Simulation summary

K3PdH5 (space group P4/mbm); r2SCAN; atomic volume: 17.3 Å^3/atom [lab value: volume = 17.83 Å³/atom (diffraction)]
Ni$_{2}$H (space group P4/nmm), double counting: fixed, kelvin: 600; PBEsol+DMFT at 600 K with a fixed double counting, paramagnetic; DMFT gap in the paramagnetic phase: 0.0 eV; DMFT mass enhancement 1/Z: 2.0; Sommerfeld constant per formula unit calculated within DMFT: 16.8 mJ/(mol K²); maximum single-axis long-lived local moment of the paramagnetic phase from DMFT: 0.3 μ_B; largest equal-time local moment along one axis in DMFT: 1.04 μ_B
LaMnO3 (space group Pnma); r²SCAN+U; net magnetization: 0.80 μB/atom
Tl$_{2}$Cu$_{3}$O$_{4}$ (space group I4/mmm); a learned potential, which relaxed it where DFT didn't; volume from machine-learning force field relaxation without DFT refinement: 16.69 Å^3/atom; formation energy from geometry optimization with a machine learning interatomic potential alone: -0.637 eV/atom; energy relative to competing phases after MLIP-only relaxation: 69 meV/atom
Ta5C3Sb (space group P-3m1), no spin; r²SCAN+rVV10; formation enthalpy: -0.60 eV/atom
BaRhN (space group P6$_{3}$/mmc), NM calculation; r²SCAN+rVV10; density: 5.53 g/cm³; atomisation energy per atom: 4.85 eV/atom; DOS at the Fermi level: 0.138 per eV per atom
NaFeO2 (space group Fd-3m); r²SCAN+U; maximum local moment m$_{max}$: 3.61 μ_B; saturation magnetization: 0.00 T; energy of the lowest non-ferromagnetic order relative to the ferromagnetic state: -429.4 meV per magnetic atom [lab value: NaFeO2 (R-3m): saturation moment per atom = 1.25 μB (in a saturating field, pulsed-field magnetization to 25 T); NaFeO2 (β, Pna21): ordered moment = 4.2 μB (for Fe, 290 K)]
Mg$_{2}$TaPt$_{3}$ (space group P4/mmm); r2SCAN; rigidity modulus: 77.4 GPa; Young's modulus of elasticity: 200 GPa
CsAg2AuTe2 (space group P-1); HSE06; calculated band gap E$_{g}$: 1.43 eV
Ti$_{2}$VMnOs$_{4}$ (space group I4/mmm); r2SCAN; density: 14.21 g/cm³; energy above the convex hull of competing phases: 17 meV/atom; atomisation energy per atom: 6.72 eV/atom; DOS at the Fermi level: 0.29 per eV per atom
Li$_{5}$Te$_{2}$Cl (space group P3m1); HSEsol; atomic volume: 22.2 Å^3/atom
TbB$_{4}$ (space group P4/mbm); PBE; bulk modulus B: 180 GPa [lab value: bulk modulus = 176.1 GPa (powder, 295 K, diamond-cell XRD to 10 GPa)]
K$_{2}$HgSiO$_{4}$ (space group I$\bar{4}$); r²SCANh; calculated E$_{g}$^dir: 3.62 eV; density: 4.87 g/cm³; energy above the convex hull of competing phases: 38 meV/atom
KNaMgTe$_{2}$ (space group Ima2); PBE; rigidity modulus: 5 GPa; Young's modulus of elasticity: 13 GPa
CeMg$_{2}$Si$_{2}$ (space group P4/mmm); r2SCAN; net magnetization: 0.00 μB/atom
U$_{2}$NiP (space group Pnma); r2SCAN; atomic volume: 19.5 Å^3/atom